Computed values

Ba2Sb3 (space group Fmmm, #69) / PBE / enthalpy of formation -0.85 eV/atom
Ti2CuAlB5 (space group Cmcm) / r2SCAN / enthalpy of formation -0.76 eV/atom
ScMnH4 (space group P4/mmm) / r2SCAN / enthalpy of formation -0.38 eV/atom
CaTa2O6 (calcium metatantalate) (space group P21/c, #14) / PBE / enthalpy of formation -2.96 eV/atom
TiBr4 (titanium tetrabromide) (space group P2/c, #13), spin-paired calculation / PBE / enthalpy of formation -1.19 eV/atom [observed: TiBr4 (Pa-3): formation enthalpy = -616.7 kJ/mol (298 K)]
C14 Laves phase ThMn2 (space group P63/mmc, #194) / r2SCAN / enthalpy of formation -0.02 eV/atom
theta-TaN (space group P-6m2) / r2SCAN / enthalpy of formation -1.34 eV/atom [observed: TaN (hexagonal): formation enthalpy = -251 kJ/mol, or -1.3 eV/atom (298 K)]
MnTiI4 (space group C2/m) / r2SCAN+U+rVV10 / enthalpy of formation -0.94 eV/atom
LiCrVF6 (space group P42nm, #102) / r2SCAN / enthalpy of formation -3.13 eV/atom
Mn3Pd4Sn (space group I4/mmm) / r2SCAN / enthalpy of formation -0.49 eV/atom
ErCo2B2 (space group P-1, #2) / PBE / enthalpy of formation -0.55 eV/atom
CsMn(OH)4 (space group P-1) / r2SCAN+rVV10 / enthalpy of formation -1.45 eV/atom
ordered In0.5Al0.5F2 (space group P4/mbm, #127) / r2SCAN+rVV10 / enthalpy of formation -3.19 eV/atom
CoVO4 (space group Cmcm, #63) / r2SCAN+U+rVV10 / enthalpy of formation -1.79 eV/atom
Sc2Al (space group P63/mmc, #194) / r2SCAN / enthalpy of formation -0.38 eV/atom
K3CuO2I (space group P21/m, #11) / r2SCAN / enthalpy of formation -1.24 eV/atom
S6Cl2 (hexasulfur dichloride) (space group C2, #5) / r2SCAN+D4 / enthalpy of formation -0.07 eV/atom
NaCaCl3 (space group Imm2, #44) / r2SCAN+rVV10 / enthalpy of formation -2.52 eV/atom
SrNiPt2Si2 (space group Cmmm) / r2SCAN / enthalpy of formation -0.81 eV/atom
Li2MgCdAs2 (space group P-4m2) / r2SCAN / enthalpy of formation -0.74 eV/atom
SmSCl (space group Pmmn, #59) / PBE / enthalpy of formation -2.19 eV/atom
Au2CdIn2Bi (space group R3m) / r2SCAN / enthalpy of formation -0.18 eV/atom
MnTiN2 (space group P2/c, #13) / r2SCAN / enthalpy of formation -1.20 eV/atom
SiCCl2F6 (space group P21, #4) / r2SCAN+rVV10 / enthalpy of formation -2.25 eV/atom
Lu2Cu2In (space group P4/mbm) / r2SCAN / enthalpy of formation -0.43 eV/atom
Ra3Nb2O8 (space group R-3m, #166) / r2SCAN+rVV10 / enthalpy of formation -3.14 eV/atom
C14 zirconium dialuminide (space group P63/mmc, #194) / r2SCAN / enthalpy of formation -0.61 eV/atom [observed: formation enthalpy = -147 kJ/mol, or -0.5079 eV/atom (298.15 K, value recommended from a review of earlier thermodynamic measurements)]
Ir2SbAsTe2 (space group Pc, #7) / r2SCAN / enthalpy of formation -0.47 eV/atom
RaMn2ReO6 (space group P1, #1) / r2SCAN / enthalpy of formation -2.09 eV/atom
YSnAsP (space group P4/nmm, #129) / r2SCAN / enthalpy of formation -0.89 eV/atom
TiTc2 (space group I4/mmm, #139) / r2SCAN / enthalpy of formation -0.40 eV/atom
ThOs2Si2 (space group I4/mmm, #139) / r2SCAN / enthalpy of formation -0.83 eV/atom